DFT results

PBEsol predicts that SnGe5SeTe5 (Cm) (-1.5% uniaxial strain along [001]) has a theoretical band gap E_g of 0.22 eV. r2SCAN predicts that BaSnZrTiO6 (P4mm) (-1.5% biaxial strain in the (001) plane) has a theoretical band gap E_g of 1.37 eV. HSE06 predicts that CrGeF4 (C2/c) (remark: not the ground state) has a theoretical band gap E_g of 3.00 eV. rVV10 gives SnMoS2Se2 (Pm) a theoretical band gap E_g of 0.00 eV. GW (G0W0@PBEsol) predicts that beta-SnSe (Cmcm) (remark: doubtful) has a theoretical band gap E_g of 0.40 eV. When SnSe (orthorhombic layered, Pnma) is measured, the band gap is 0.98 eV (80 K, optical absorption). PBEsol gives RbScTe2 (R-3m) a theoretical band gap E_g of 0.70 eV. HSE06 gives LaBi (P4/mmm) (under an applied pressure of 3 GPa) a theoretical band gap E_g of 0.00 eV. As measured, LaBi (NaCl type, Fm-3m) at ambient pressure has a band gap of 0 eV (a metal, no gap). PBEsol gives BaSrCo2O6 (P4/mmm) (initial space group P4/mmm) a theoretical band gap E_g of 0.00 eV. DD-RSH-CAM predicts that WSe2 (P-6m2) (strained +1.8% in shear between [11-20] and [1-100]) has a theoretical band gap E_g of 1.61 eV. Measurements on unstrained WSe2 (phase not stated) find a band gap of 1.2 eV (layer-type structure). r2SCAN predicts that Hf3CdHg2Ga6 (C2/m) (under an applied pressure of 9 GPa) has a theoretical band gap E_g of 0.00 eV. r2SCAN predicts that CuGa2Te4 (I-42m) (starting space group Fmm2) has a theoretical band gap E_g of 0.00 eV. rev-vdW-DF2 predicts that Sn2HfF8 (C2/m) (-1.5% biaxial strain parallel to (001)) has a theoretical band gap E_g of 3.88 eV.